## Pd4SiGe3 [Pmm2]
r²SCAN results
average volume per atom: 20 Å3/atom

## ordered SnSe0.25S0.75Te [Cm, No. 8], [010]–[100] shear strain: +2.4%
r2SCAN+D3(BJ) results
electronic DOS in a window of about ±0.4 eV centered on the Fermi energy: 0.175 states/eV per atom
strain energy: 0.474 meV atom⁻¹
τ_shear: 0.223 GPa

## CuAlS2 [Pmn21, No. 31]
B1WC results
computed direct band gap: 1.447 eV
experimental value: CuAlS2 (I-42d): band gap 3.5 eV (optical absorption and thermoreflectance)

## C4H5NO4S [P-1, No. 2], biaxially strained by -1% in the (100) plane
r2SCAN+D3(BJ) results
strain energy: 0.086 meV atom⁻¹
mean in-plane stress σ∥ (positive = tensile): -0.136 GPa